high quartz (SiO$_{2}$), -0.75% biaxial strain in the (10-10) plane; HSE06@PBE; computed band gap 7.48 eV [observed: unstrained SiO2 (quartz, P3121): band gap 9.0 eV (approximate)]
NbReS$_{4}$, atomically thin sheet, +4.8% biaxial strain in its plane; PBEsol; ionization potential 5.52 eV
ordered Ga$_{0.5}$Al$_{0.5}$P [P3m1, No. 156], at 0.5 GPa; PBEsol (remark: without LO-TO splitting); top optical phonon 441 cm⁻¹
HfWSe$_{4}$, atomically thin sheet; PBE; work function 4.80 eV
MgCuAl4O8 [F-43m], +2% uniaxial strain along [001], other dimensions held; PBEsol; net moment 0.07 μB per atom
CdMgTe2 [P3m1]; r2SCAN; volume 34.5 Å³ per atom
NbMo [Cmm2]; PET-OMat-S (machine-learned potential); energy of formation -0.05 eV per atom
RuFeAl$_{2}$ [P4/mmm, No. 123]; PBEsol (remark: doubtful); largest spin moment on one atom 0.884 μB
NbTiSi$_{2}$ [Pmmm, No. 47]; PBE; density 5.345 g/cm³; mean distance to the nearest neighbour 2.604 Å; lattice constant a 3.584 Å; lattice constant b 3.779 Å; lattice constant c 4.517 Å; mean distance from the Nb site to its 12 nearest neighbours 2.811 Å
rutile VO$_{2}$ [P4$_{2}$/mnm, No. 136], -3.6% uniaxial strain along [001]; PBEsol; net moment 0.30 μB per atom
Hf$_{2}$ZrSiO$_{8}$ [Cmmm, No. 65]; PBEsol; energy of formation -3.27 eV per atom
ZnWO4 [F-43m]; PBE; energy of formation -2.01 eV per atom [observed: ZnWO4 (P2/c): formation enthalpy -1231 kJ/mol (298 K, Kubaschewski's thermochemical tables)]
Co$_{2}$OS [P3m1, No. 156]; PBE; density of states within about 0.2 eV of the Fermi level 0.856 states/eV per atom; mean Fermi velocity 2.384 10⁵ m/s; spin polarisation near the Fermi level -5.70 %; largest spin moment on one atom 1.775 μB
Ge$_{2}$PbC$_{3}$ [P3m1, No. 156]; r2SCAN; density of states within about 0.2 eV of the Fermi level 0.144 states/eV per atom
Cd2MnO4 [Fmmm], at 5 GPa; PBEsol; longest distance from O to its first shell of neighbours 2.157 Å; change in volume -2.618 %
TiMo$_{3}$Fe$_{8}$ [P3m1, No. 156]; EAM (force field); lowest optical phonon at the zone centre (negative if imaginary) 101.1 cm⁻¹